Bulk modulus, by material and method

EuAgSb (P63/mmc)
- calculated, r2SCAN+rVV10: 52.2 GPa
- calculated, DFT (r2SCAN): 49 GPa
- measured: 48.9 GPa (hexagonal, Ag site fully occupied, ceramic, ultrasonic sound velocities)

AlB2-type ZrB2
- calculated, DFT (PBEsol): 250.7 GPa
- calculated, PBE0: 254 GPa
- calculated, DFT (r2SCAN): 243 GPa
- calculated, hybrid DFT (HSE06): 252.5 GPa
- calculated, r2SCANh: 248 GPa
- calculated, BEEF-vdW: 240 GPa
- calculated, DFT (LDA): 262 GPa
- calculated, DFT (PBE): 239 GPa
- measured: 215 GPa (AlB2 type)

α-PbO
- calculated, PET-OMat-S+D3(BJ) (machine-learned potential): 29.13 GPa
- calculated, DFT (LDA): 33.18 GPa
- calculated, rev-vdW-DF2: 27.83 GPa
- calculated, r2SCAN+rVV10: 23 GPa
- calculated, PBE+D3(BJ): 29.19 GPa
- calculated, optB88-vdW: 28.83 GPa
- measured: 23.1 GPa (powder, high-pressure X-ray diffraction)

Ni3Sn-type UPt3
- calculated, DFT (PBEsol): 226 GPa
- calculated, DFT (r2SCAN): 205 GPa
- measured: 209 GPa
- measured: 208.1 GPa
- measured: 208 GPa (hexagonal, adiabatic, approximate)

Gd2O3 (Ia-3)
- calculated, DFT (r2SCAN): 142 GPa
- measured: 188 GPa (cubic C-type, pressure derivative fixed at 4)

stolzite (PbWO4)
- calculated, vdW-DF-cx: 74.1 GPa
- calculated, revPBE: 57.2 GPa
- calculated, DFT (PBEsol): 74.6 GPa
- calculated, hybrid DFT (HSE06): 70.1 GPa
- calculated, DFT (PBE): 65.3 GPa
- calculated, RPA, on the r2SCAN structure: 73.7 GPa
- calculated, DFT (r2SCAN): 76 GPa
- calculated, PET-OMAD, Reuss's bound at 300 K, on a structure that the potential relaxed and DFT didn't: 64.8 GPa
- measured: 67 GPa
- measured: 66 GPa (powder, equation of state fitted to measured pressure-volume data)
- measured: 64 GPa (scheelite, 298 K, isothermal, K' fixed at 4, high-pressure X-ray diffraction)

cubic perovskite PbGeO3
- calculated, DFT (r2SCAN): 193 GPa
- calculated, MACE-MPA-0 (machine-learned potential): 172.1 GPa
- calculated, DFT (LDA): 197.9 GPa
- calculated, vdW-DF2: 113 GPa
- calculated, vdW-DF3-opt2: 169 GPa
- calculated, DFT (PBEsol): 179.8 GPa
- calculated, vdW-DF: 122.5 GPa
- calculated, DFT (PBE): 161.4 GPa
- measured: 196 GPa (powder, Birch-Murnaghan fit to diamond-anvil-cell P-V data)

forsterite (Mg2SiO4) (Pnma)
- calculated, AM05: 120 GPa
- calculated, DFT (PBE): 118 GPa
- calculated, hybrid DFT (HSE06): 130 GPa
- calculated, vdW-DF-cx: 121 GPa
- calculated, PBE0: 130 GPa
- calculated, DFT (LDA): 137 GPa
- calculated, DFT (PBEsol): 125 GPa
- calculated, DFT (r2SCAN): 132 GPa
- measured: 127.3 GPa (298 K, isothermal)
- measured: 128.6 GPa (300 K, adiabatic)
- measured: 128 GPa (forsterite, adiabatic)
- measured: 129 GPa